Calculated properties

Task: estimate the BEEF-vdW result for hexagonal Nd3Ga3Ge2O10S3 (P-62c).
Answer: a 10.206 Å and unit-cell edge length c 7.430 Å
Measurements on it find a = 10.016, c = 7.337 Å (hexagonal, single crystal).

Task: estimate the optB88-vdW result for ilmenite nickel titanate.
Answer: a 5.047 Å and unit-cell edge length c 13.755 Å
Experiment gives it a = 5.028, c = 13.767 Å (single crystal, 100 K, single-crystal X-ray diffraction).

Q: What does r2SCANh give for In(OH)3 (R-3)?
A: The a is 11.306 Å and the unit-cell edge length c is 6.849 Å.

Q: What does vdW-DF2 give for CuAu-I-type platinum manganese?
A: The a is 2.912 Å and the unit-cell edge length c is 3.774 Å.
Experiment gives MnPt (P4/mmm) a = 2.726, c = 3.712 Å (diffraction).

Q: What does r2SCAN+U give for orthorhombic barium manganese fluoride (Cmc2_1)?
A: The a is 4.251 Å, the unit-cell parameter b is 15.102 Å and the unit-cell edge length c is 5.956 Å.
In the lab, it shows a = 4.237, b = 15.17, c = 6.021 Å (296 K, diffraction, on the paper's own axes).

Task: estimate the r2SCAN+rVV10 result for ruthenium.
Answer: a 2.696 Å and unit-cell edge length c 4.252 Å
Experiment gives Ru (P63/mmc) a = 2.699, c = 4.273 Å (hcp).

Task: estimate the rev-vdW-DF2 result for rhombohedral indium fluoride (R-3c).
Answer: a 5.250 Å and unit-cell edge length c 14.737 Å
In experiments on it, a = 5.419, c = 14.43 Å (VF3 type).

Task: estimate the optB86b-vdW result for lanthanum ferrite perovskite (Pnma).
Answer: a 5.424 Å, unit-cell parameter b 7.680 Å and unit-cell edge length c 5.483 Å
As measured, it has a = 5.551, b = 7.854, c = 5.545 Å (powder XRD, on the paper's own axes).

Q: What does LAK give for rocksalt yttrium nitride (Fm-3m)?
A: The a is 4.935 Å.
In the lab, it shows a = 4.877 Å (NaCl type, 296 K).

Q: What does B3LYP give for tetragonal YLF (I4_1/a)?
A: The a is 5.201 Å and the unit-cell edge length c is 10.817 Å.
In experiments on LiYF4 (I41/a), a = 5.167, c = 10.733 Å (scheelite).

Q: What does vdW-DF-cx give for NaB3O5 (P21/c)?
A: The a is 8.943 Å, the unit-cell parameter b is 11.128 Å, the unit-cell edge length c is 12.158 Å and the unit cell parameter beta is 89.87 °.

Q: What does MS2 give for alpha-sodium tetraborate?
A: The a is 6.519 Å, the unit-cell parameter b is 8.617 Å, the unit-cell edge length c is 10.469 Å, the angle between the b and c axes is 93.18 °, the unit cell parameter beta is 94.60 ° and the interaxial angle gamma is 90.60 °.